compound & symmetry & system & method & remark & result & measured \\
\hline
AlFeCo$_{2}$ & Fm$\bar{3}$m & - & PBE & - & mean Fermi velocity 6.424 10⁵ m/s; largest spin moment on one atom 2.741 μB; Drude plasma energy (mean over directions) 5.268 eV; resistivity times mean free path, ρλ (mean over directions) 13.23 10⁻¹⁶ Ω m² & CoFe0.5Al0.5 (Pm-3m): ordered moment = 2.68 μB (film, 10 nm, for Fe, 300 K, XMCD sum rules) \\
ZnIn & C2/m & - & PBEsol & doubtful & mean Fermi velocity 13.60 10⁵ m/s & - \\
VTiSi$_{2}$ & Cmmm & - & r2SCAN & doubtful & mean Fermi velocity 3.794 10⁵ m/s & - \\
Pt$_{2}$Ir & Immm & (001) in-plane biaxial strain of +2% & PBE & - & mean Fermi velocity 3.450 10⁵ m/s; energy relative to the unstrained cell 15.75 meV/atom; mean in-plane stress, positive in tension 8.548 GPa & - \\
Se & Pmc21 & at 1.5 GPa & SCAN & doubtful & mean Fermi velocity 12.05 10⁵ m/s & - \\
nickeline (NiAs) & P63/mmc & +1.5% uniaxial strain along [11-20] & LDA & doubtful & mean Fermi velocity 5.305 10⁵ m/s & - \\
AlAg & R$\bar{3}$m & starting from the CuPt-type structure & PW91 & doubtful & mean Fermi velocity 9.266 10⁵ m/s & - \\
L12 AuTi$_{3}$ & - & - & PBEsol & doubtful & mean Fermi velocity 1.741 10⁵ m/s & - \\
HfC & P63/mmc & - & PBE & doubtful & mean Fermi velocity 4.633 10⁵ m/s & - \\
SbIn & C2/m & - & SCAN & doubtful & mean Fermi velocity 12.25 10⁵ m/s & - \\
NbTaAsP & P3m1 & - & RPBE & doubtful & mean Fermi velocity 2.928 10⁵ m/s & - \\
Au$_{3}$Mg & Pm$\bar{3}$m & - & PBEsol & doubtful & mean Fermi velocity 10.42 10⁵ m/s & - \\
HgZrNSb & P3m1 & - & PBE & - & mean Fermi velocity 2.654 10⁵ m/s & - \\
NiAs-type PbPt & - & - & PBEsol & doubtful & mean Fermi velocity 8.182 10⁵ m/s & - \\
CoPdMn$_{2}$ & Pmmm & - & LDA & not the ground state & mean Fermi velocity 2.440 10⁵ m/s; spin polarisation near the Fermi level 0.21 %; largest spin moment on one atom 2.168 μB & - \\
tetragonal RuNb & - & external pressure of 10 GPa & PBEsol & - & mean Fermi velocity 4.840 10⁵ m/s & - \\
Ag & Im$\bar{3}$m & - & PBEsol & - & mean Fermi velocity 13.67 10⁵ m/s; elastic constant C11 107.5 GPa; elastic constant C12 118.2 GPa; elastic constant C44 66.16 GPa & - \\
HfN & P6$_{3}$/mmc & (0001) in-plane biaxial strain of -3% & r2SCAN & doubtful & mean Fermi velocity 5.374 10⁵ m/s & - \\
GeVCSn & R3m & external pressure of 8 GPa & r2SCAN+rVV10 & - & mean Fermi velocity 5.797 10⁵ m/s & - \\
CdEuSTe & R3m & - & PBE & - & mean Fermi velocity 1.226 10⁵ m/s; largest spin moment on one atom 6.733 μB & - \\
AlB2-type CaSi$_{2}$ & P6/mmm & - & WC & doubtful & mean Fermi velocity 6.504 10⁵ m/s & - \\
LiNiO2 & C2/m & - & WC & - & mean Fermi velocity 1.451 10⁵ m/s; largest spin moment on one atom 0.725 μB & - \\
body-centered cubic Au & - & - & LDA & - & mean Fermi velocity 14.02 10⁵ m/s & - \\
Ag$_{2}$AuIr & Pmm2 & - & optB88-vdW & doubtful & mean Fermi velocity 4.459 10⁵ m/s & - \\